Cd2BeSe2Te (space group P3m1) was studied in PBEsol, where its hole eff. mass (directional harmonic avg.) equals 0.225 m₀, its isotropic shear modulus μ (Hill approximation) equals 19.99 GPa, its VRH-averaged elastic modulus E equals 53.34 GPa, its single-crystal elastic constant C11 equals 80.57 GPa and its single-crystal elastic constant C12 equals 36.79 GPa.

CoRuZrGe (space group F-43m) was studied in RPA@PBEsol (remark: doubtful: it includes the strain energy of another functional's geometry), where its heat of formation equals -0.44 eV/atom.

Bi2SnGeSb2Te8 (space group Pm) was studied in rev-vdW-DF2, where its calculated direct band gap equals 0.275 eV.

Within rev-vdW-DF2, Bi2Te3 (space group C2/m) (remark: doubtful: it relaxed to a cell whose proportions differ from the given one's by over 8%) is found to have an average electron effective mass of 0.10 m₀. In the lab, Bi2Te3 (tetradymite, R-3m) shows an electron mass of 0.58 m_e (density-of-states).

Within TASK, FeGa4Al (space group I4/mcm) is found to have a net magnetization of 0.27 μB per atom.

Within LDA+U+SOC, PdIr3Ce2Si4 (space group P-4m2) is found to have a DOS within ~0.2 eV of E_F of 1.216 states/eV per atom and a largest local spin magnetic moment μ_spin of 0.028 μB.

Within optB88-vdW, PdSe2 (palladium diselenide) (space group P2_1/c) (-1% biaxial strain in the (010) plane) is found to have an atomic volume of 22.1 Å3/atom. Measurements on unstrained PdSe2 (Pbca) find a volume of 21.20 Å³/atom (diffraction).

Al3CoW2 (space group R-3m) (+1.5% biaxial strain in the (0001) plane) was studied in PBEsol, where its DOS within ~0.2 eV of E_F equals 0.306 states/eV per atom, its energy difference ΔE with respect to the unstrained lattice equals 7.697 meV atom⁻¹ and its mean in-plane stress σ_∥ (positive = tensile) equals 6.037 GPa.

MnBa2O3 (space group P-3m1) (at 16 GPa) was studied in r2SCAN, where its atomic volume equals 15.1 Å3/atom. As measured, MnBa2O3 (Cc) at ambient pressure has a volume of 17.88 Å³/atom (diffraction).

Sr2Ca2Sb2S (space group I4/mmm) was studied in PBEsol, where its atomic volume equals 31.8 Å3/atom.

BAlPSb (space group P-4m2) was studied in r2SCAN, where its calculated density equals 4.083 g/cm³, its mean distance to the closest neighbouring atom equals 2.250 Å, its length of lattice vector a equals 3.741 Å, its c lattice constant equals 11.07 Å and its average B-site bond length (4 nearest neighbors) equals 2.213 Å.

Within SevenNet-0 (machine-learned potential), CuMg5 (space group P4/mmm) is found to have an isotropic shear modulus μ (Hill approximation) of 13.28 GPa, a VRH-averaged elastic modulus E of 36.33 GPa, a single-crystal elastic constant C11 of 62.36 GPa, a single-crystal elastic constant C12 of 37.87 GPa, a single-crystal elastic constant C13 of 39.17 GPa and a single-crystal elastic constant C33 of 54.70 GPa.